* Ti5NbC4 (C2/m, #12), (11-2) slab: r2SCAN work function 3.83 eV
* LiAg3 (I4/mmm, #139): r2SCAN bulk modulus 76 GPa
* Sc4Te4Se (C2/m, #12), (31-2) slab: r2SCAN surface energy 0.38 J/m2
* Lu7Bi8HfO32 (I4, #79): r2SCAN density 9.90 g/cm³, energy above competing phases 14 meV/atom, cohesive energy 5.24 eV/atom, states at Fermi level 0.06 per eV per atom
* Sr2CuGeSi2 (Fmmm, #69): r2SCAN volume 23.0 Å³/atom
* ScIrIn5 (P4/mmm, #123): r2SCAN shear modulus 34 GPa, Young's modulus 89 GPa
* NiMnP2O7 (C2, #5): HSE06 largest atomic moment 4.24 μB, magnetisation 0.00 T, lead of parallel spins over the best other order -2 meV per magnetic atom
* CdAlSbTe (Pmm2, #25): r²SCAN+rVV10 energy of formation -0.31 eV/atom
* Zr8C3N4 (C2/m, #12): r2SCAN (remark: 100% if the elements aren't told apart) share of the equilibrium shape on its main form of face 34 %
* Ba4AgAuO6 (Cmcm): r2SCAN bulk modulus 79 GPa
* indium germanate (P2_1/c, #14), (010) slab: r²SCAN+rVV10 (remark: about 0.5 eV more on a face of like energy) semilocal electron affinity 5.55 eV, semilocal ionisation energy 8.17 eV
* Mn5Fe2 (C2/c), (010) surface: r2SCAN adsorption energy of O by r2SCAN -1.50 eV, adsorption energy of N by r2SCAN -1.38 eV, adsorption energy of N less that of O by r2SCAN 0.124 eV
* GeSi7O16 (Immm, #71): G0W0 with spin-orbit coupling calculated band gap 8.12 eV
* MnFeCo2 (P4/mmm, #123), dilute Ta impurity: r2SCAN heat of solution of Ta -0.78 eV, heat of solution of Ta at saturation -0.09 eV, change of volume by one atom of Ta 7.5 Å³
* Ba2Nb5O9 (P4/mmm, #123), (001) slab: r2SCAN (remark: on the BaO side of (001), next to Ba and O) barrier to splitting gaseous H2 in r2SCAN 0.27 eV, energy of H2's fragments side by side in r2SCAN 0.26 eV, transition-state energy for splitting H2 in r2SCAN 0.27 eV
* BaCa7Ti16O40 (Fmm2, #42): r²SCANh calculated band gap with spin-orbit coupling 4.51 eV, density 3.65 g/cm³, energy above competing phases 31 meV/atom
* LaSnO (P4/nmm, #129), (101) slab: r²SCAN+rVV10 surface energy 0.84 J/m2
* Bi7Zn16AlV8O48 (P1, #1): HSE06 calculated band gap 3.96 eV
* Sr2CaF6 (P-3m1, #164): r²SCAN+U, scaled to measurement energy of Mn²⁺'s emission from r2SCAN+U 2.33 eV
* InGaSe3 (P61): HSE06 complexity factor of the holes in HSE06 1.2, hole mass in HSE06, in the lightest direction 2.17 mₑ, hole mass in HSE06, in the heaviest direction 2.54 mₑ, least vertical distance from the holes' band to the next, near its edge, in HSE06 0.02 eV, assured complexity factor of the holes in HSE06 1.2, assured density-of-states mass of the holes in HSE06 2.61 mₑ
* RbSbSe2 (P-1, #2): r2SCAN volume 34.0 Å³/atom
* Zr4Ir2N (Fd-3m, #227), (311) slab: r2SCAN surface energy 2.18 J/m2
* ZrSnO4 (P2/c, #13): r²SCAN+rVV10 net moment 0.00 μB/atom
* Ba3Y4O9 (R32, #155): HSE06 calculated band gap 4.79 eV; vs observed: Ba3Y4O9 (R3): band gap 5.59 eV (powder, diffuse reflectance)
* Ti4VSn2Si (I4/mcm, #140): r²SCAN+rVV10 calculated band gap 0.00 eV
* SrNiIr (Imma): r²SCAN+rVV10 bulk modulus 125 GPa
* FeNi4 (I4/m, #87): r2SCAN volume 10.8 Å³/atom
* Ba2MgZr3O9 (P4/mmm, #123): r²SCAN+rVV10 density-of-states mass of the electrons 0.95 mₑ, density-of-states mass of the holes 7.74 mₑ, electrons' least distance to the next band, among the states near their edge 0.52 eV, electron mass in the lightest direction 0.73 mₑ, electron mass in the heaviest direction 2.67 mₑ, distance from the electrons' edge to the other spin's 0.00 eV
* Sr3SmRhO6 (R-3c, #167), (11-20) slab: r2SCAN (remark: 4f levels left out) ionization energy 2.86 eV
* Ge2SiAs3 (C2/m, #12): r2SCAN density 4.46 g/cm³, energy above competing phases 3 meV/atom, cohesive energy 3.59 eV/atom
* Sr24CrHf5O36 (P-3, #147): r²SCAN0 density 5.97 g/cm³, energy above competing phases 69 meV/atom
* Sb4As3Se (Pm, #6): r²SCAN+rVV10 elongation of the equilibrium shape 1.06, flatness of the equilibrium shape 1.23, share of the equilibrium shape on its main form of face 34 %, mean surface energy of the equilibrium shape 0.343 J/m², formation energy of a 5 nm particle 0.080 eV per atom, sphericity of the equilibrium shape 0.90